Computed values

Compound  Space group  Functional  Volume [Å³ per atom]  experiment
pyrochlore Tm2Sn2O7  -  r²SCAN  12.4  -
cubic perovskite SrTaO3  Pm-3m  r²SCAN  13.1  -
CsCl-type HfRh  -  r2SCAN+rVV10  17.0  volume = 16.80 Å³/atom (diffraction)
orthorhombic CaGeSe2  Pnma, no. 62  r2SCAN+rVV10  26.6  -
monoclinic Zr4VO8 (zirconium vanadium oxide)  C2, no. 5  r2SCAN+U+rVV10  13.0  -
rhombohedral In3VO6 (indium vanadium oxide)  R-3, no. 148  r2SCAN+U  12.4  -
orthorhombic intermetallic TaPt2Cu  Pmmn, no. 59  r²SCAN  14.8  -
CePd5As  R-3  r²SCAN  17.5  -
tetragonal RbAl2Ge2 (rubidium aluminum germanide)  I4/mmm, no. 139  r²SCAN  25.6  -
tetragonal AgCuAl2Te4 (silver copper aluminum telluride)  I-4, no. 82  HSE06+D3  27.7  -
cubic ordered Ga0.125Al0.875P  F-43m, no. 216  r2SCAN+rVV10  20.4  -
orthorhombic ordered Ga0.5Al0.5As0.5P0.5  I2_12_12_1, no. 24  HSE  21.6  -
monoclinic Rb2InGe4As7  Cm, no. 8  r²SCAN  28.7  -
La8GaAl7O24  R-3  HSE  10.9  -
orthorhombic PrUTe6 (praseodymium uranium telluride)  Amm2, no. 38  r2SCAN+D4  31.5  -
trigonal ordered Mg0.2Hg0.8O  P3m1, no. 156  r2SCAN+rVV10  15.8  -